crystal & symmetry & system & functional & remark & result & lab value \\
\hline
HfNbC$_2$ & P$\bar{6}$m2 & lattice parameters set to TiNbC$_2$ values & AM05 & - & theoretical E$_g$ 0.00 eV & - \\
AgCu & P4/mmm & uniaxially strained by -3% along [001] & MS2 & - & electronic density of states near the Fermi level (within about 0.2 eV) 0.289 states/eV per atom; average v$_F$ 10.28 10⁵ m/s & - \\
TiCrCN & P4/mmm & - & MACE-MPA-0 (machine-learned potential) & not the ground state & elastic tensor component C$_{44}$ 101.2 GPa & - \\
ordered Ba$_{0.5}$Sr$_{0.5}$HfO$_{3}$ & P4/mmm, No. 123 & sheared by +6.75% between the [001] and [110] axes & PBE & - & directionally averaged hole effective mass (harmonic mean) 1.363 m₀; energy difference ΔE with respect to the unstrained lattice 17.62 meV atom⁻¹; shear stress 5.793 GPa & - \\
BPO$_4$ & P3$_2$21 & under 15 GPa & PBE0 & - & theoretical E$_g$ 10.64 eV & - \\
Li$_2$VNbO$_6$ & R3 & - & revPBE & doubtful: it includes the strain energy of another functional's geometry & formation energy -2.26 eV/atom & - \\
Li$_2$S & Fm$\bar{3}$m & lattice parameters set to Li$_2$Se values & r2SCAN+D3(BJ) & - & bulk elastic modulus 24 GPa & unstrained Li2S (Fm-3m): bulk modulus = 41 GPa \\
KVO2 & P4/mmm & - & PBE & - & electronic density of states near the Fermi level (within about 0.2 eV) 0.584 states/eV per atom; average v$_F$ 1.960 10⁵ m/s; spin polarization around the Fermi energy 100 %; largest local spin magnetic moment μ$_{spin}$ 1.923 μB & - \\